Calculated properties

HSE06 predicts that the point defect Ga_Ge in SrZrGe2O7 (space group C2) (on 1 of 6 sublattice sites) has a unit cell dimension a of 7.197 Å, a cell parameter along the b axis of 8.999 Å, a c-axis length of 4.879 Å, an average distance from the dopant site to its 4 nearest neighbors of 1.838 Å and a relative change in mean atomic volume of 1.293 %.

PBEsol gives BaMoFeP2 (space group I-4m2) a unit cell dimension a of 3.878 Å, a c-axis length of 12.86 Å, a mass density of 6.029 g cm⁻³, a mean NN distance of 2.548 Å and a smallest interatomic separation of 2.353 Å.

PBEsol predicts that L12 MnNi3 has a unit cell dimension a of 3.504 Å, a mass density of 8.916 g cm⁻³, a mean NN distance of 2.478 Å and a smallest interatomic separation of 2.478 Å. As measured, it has a = 3.58 Å (cP4).

r²SCAN gives the point defect Ge_N (next to 3 Ca, 2 Hf and 1 Zr) in Ca3HfZr2N6 (space group C2/m) (on 1 of 18 sublattice sites) a unit cell dimension a of 14.90 Å, a cell parameter along the b axis of 3.344 Å, a c-axis length of 6.845 Å, an average distance from the dopant site to its 6 nearest neighbors of 2.587 Å and a relative change in mean atomic volume of 3.920 %.

r²SCAN gives WNi3Ga2 (space group P4/mmm) a unit cell dimension a of 2.735 Å, a c-axis length of 9.846 Å, a mass density of 11.26 g cm⁻³, a mean NN distance of 2.512 Å and an average distance d_avg from W to the 12 nearest atoms of 2.667 Å.

r²SCAN predicts that SiSn (space group P1) has a unit cell dimension a of 4.229 Å, a cell parameter along the b axis of 7.348 Å and a c-axis length of 7.394 Å.

r²SCAN gives the point defect Mo_Sc (15-fold site) in Sc5Si3 (space group P63/mcm) (on 1 of 20 sublattice sites) a unit cell dimension a of 7.861 Å, a c-axis length of 5.758 Å, an average distance from the dopant site to its 15 nearest neighbors of 3.157 Å and a relative change in mean atomic volume of -2.073 %.

HSE06 predicts that the point defect O_N (5-fold site) in K2BC3N3 (space group Fdd2) (on 1 of 12 sublattice sites) has a unit cell dimension a of 10.75 Å, a cell parameter along the b axis of 13.54 Å, a c-axis length of 9.004 Å, a mean shortest interatomic distance from the doping site of 1.237 Å and a relative change in mean atomic volume of -0.606 %.

r²SCAN gives the point defect Ta_Sc (3-fold site) in Sc4P3Te (space group P63/mmc) (x_Ta = 3.12%) a unit cell dimension a of 3.836 Å, a c-axis length of 25.30 Å, an average distance from the dopant site to its 3 nearest neighbors of 2.481 Å and a relative change in mean atomic volume of -0.572 %.

r²SCAN predicts that Ba5Au2O8 (space group I4/mmm) has a unit cell dimension a of 8.666 Å and a c-axis length of 7.005 Å.

PBEsol gives a film with its surfaces parallel to the (100) planes of Au4Ag5In (thickness t ≈ 7 Å (ordered-cell indices)) a unit cell dimension a of 4.105 Å, a cell parameter along the b axis of 5.780 Å, a mean NN distance of 2.795 Å and a thickness t measured between outermost atomic centres of 5.676 Å.

r²SCAN predicts that the point defect Li_Ta in Ta2VO6 (space group P42/mnm) (on 1 of 8 sublattice sites) (remark: not the ground state) has a unit cell dimension a of 4.700 Å, a c-axis length of 9.147 Å, an average distance from the dopant site to its 6 nearest neighbors of 2.127 Å and a relative change in mean atomic volume of -2.627 %.

r²SCAN gives Ta substituting for W in Al2WO6 (space group P42/mnm) (1 in 4) a unit cell dimension a of 4.493 Å, a c-axis length of 8.641 Å, an average distance from the dopant site to its 6 nearest neighbors of 1.974 Å and a relative change in mean atomic volume of 0.755 %.

r²SCAN predicts that In5Ga2PSb6 (space group Cm) has a unit cell dimension a of 7.771 Å, a cell parameter along the b axis of 4.487 Å and a c-axis length of 25.83 Å.

PBEsol gives the point defect Ag_Ni in Tb2NiAs2 (space group P63/mmc) (on 1 of 6 sublattice sites) a unit cell dimension a of 4.096 Å, a c-axis length of 14.02 Å, an average distance from the dopant site to its 3 nearest neighbors of 2.492 Å and a relative change in mean atomic volume of 2.034 %.

r²SCAN+rVV10 predicts that NbWS3Se (space group P3m1) has a unit cell dimension a of 3.285 Å and a c-axis length of 24.96 Å.

r²SCAN gives Ga2Al3As4Sb (space group Imm2) a unit cell dimension a of 4.085 Å, a cell parameter along the b axis of 4.087 Å and a c-axis length of 28.79 Å.

r²SCAN predicts that La2Ag2Al3 (space group C2/m) has a unit cell dimension a of 10.99 Å, a cell parameter along the b axis of 4.611 Å and a c-axis length of 6.873 Å.

r²SCAN predicts that the point defect Lu_Sn in manganese distannide (space group I4/mcm) (on 1 of 16 sublattice sites) has a unit cell dimension a of 6.762 Å, a c-axis length of 5.658 Å, an average distance from the dopant site to its 15 nearest neighbors of 3.291 Å and a relative change in mean atomic volume of 0.490 %.

r²SCAN gives the point defect B_Be in K2SrBe2F8 (space group R-3m) (on 1 of 8 sublattice sites) a unit cell dimension a of 5.416 Å, a c-axis length of 20.67 Å, an average distance from the dopant site to its 4 nearest neighbors of 1.407 Å and a relative change in mean atomic volume of 2.985 %.

r²SCAN predicts that the point defect Nb_Ti in TiCo2Al (space group P4/mmm) (on 1 of 8 sublattice sites) has a unit cell dimension a of 4.115 Å, a c-axis length of 2.927 Å, an average distance from the dopant site to its 8 nearest neighbors of 2.535 Å and a relative change in mean atomic volume of 0.998 %.

r²SCAN gives KBiO2 (space group C2/c) a unit cell dimension a of 7.855 Å, a cell parameter along the b axis of 7.960 Å and a c-axis length of 5.967 Å. Experimentally, KBiO2 (C2/c) has a = 7.831, b = 7.909, c = 5.969 Å (single crystal, single-crystal diffraction, on the paper's own axes).

HSE06 predicts that LiNbO3-type zinc metagermanate has a unit cell dimension a of 5.012 Å, a c-axis length of 13.05 Å, a mass density of 6.527 g cm⁻³, a mean NN distance of 1.891 Å and an average distance d_avg from Ge to the 6 nearest atoms of 1.908 Å.

r²SCAN predicts that rubidium replacing potassium (8-fold site) in K<sub>3</sub>NbO<sub>8</sub> (space group #121) (1 out of 12) has a unit cell dimension a of 6.838 Å, a c-axis length of 7.795 Å, an average distance from the dopant site to its 8 nearest neighbors of 2.811 Å and a relative change in mean atomic volume of 1.254 %.

HSE06 predicts that Se substituting for S (site 2 of 5) in In2SnS5 (space group P1) (1 in 20) has a unit cell dimension a of 6.399 Å, a cell parameter along the b axis of 6.540 Å, a c-axis length of 6.886 Å, an average distance from the dopant site to its 2 nearest neighbors of 2.536 Å and a relative change in mean atomic volume of 0.561 %.

r²SCAN gives the point defect Hf_Y in YRhH6 (space group R-3m) (on 1 of 8 sublattice sites) a unit cell dimension a of 4.380 Å, a c-axis length of 11.65 Å, an average distance from the dopant site to its 12 nearest neighbors of 2.263 Å and a relative change in mean atomic volume of -1.900 %.

r²SCAN predicts that the point defect Li_Zn (site 4 of 5) in Zn8S5Se3 (space group Pmm2) (on 1 of 16 sublattice sites) has a unit cell dimension a of 3.881 Å, a cell parameter along the b axis of 15.55 Å, a c-axis length of 5.487 Å, an average distance from the dopant site to its 4 nearest neighbors of 2.396 Å and a relative change in mean atomic volume of -0.027 %.

r²SCAN predicts that vanadium replacing Ta (next to 12 Co and 4 Ta) in TiTa3Co8 (space group P-4m2) (on 1 of 6 sublattice sites) has a unit cell dimension a of 4.749 Å, a c-axis length of 6.694 Å, an average distance from the dopant site to its 16 nearest neighbors of 2.797 Å and a relative change in mean atomic volume of -1.030 %.

r²SCAN predicts that the point defect In_Ga in Ca3GaO (space group Pm-3m) (on 1 of 8 sublattice sites) has a unit cell dimension a of 4.786 Å, an average distance from the dopant site to its 12 nearest neighbors of 3.410 Å and a relative change in mean atomic volume of 0.727 %.

r²SCAN gives the point defect Na_Ta in trirutile-type nickel tantalate (on 1 of 8 sublattice sites) a unit cell dimension a of 4.679 Å, a c-axis length of 9.067 Å, an average distance from the dopant site to its 6 nearest neighbors of 2.207 Å and a relative change in mean atomic volume of -2.263 %.

r²SCAN+D3(BJ) predicts that the point defect Cu_Zn in CdSnZnO3 (space group P21/m) (on 1 of 4 sublattice sites) has a unit cell dimension a of 5.079 Å, a cell parameter along the b axis of 4.265 Å, a c-axis length of 7.533 Å, an average distance from the dopant site to its 5 nearest neighbors of 2.090 Å and a relative change in mean atomic volume of -0.080 %.

r²SCAN gives the point defect Sb_Pb in Na2Pb2S3 (space group P-1) (on 1 of 10 sublattice sites) a unit cell dimension a of 4.304 Å, a cell parameter along the b axis of 7.016 Å, a c-axis length of 7.323 Å, an average distance from the dopant site to its 5 nearest neighbors of 2.872 Å and a relative change in mean atomic volume of -0.896 %.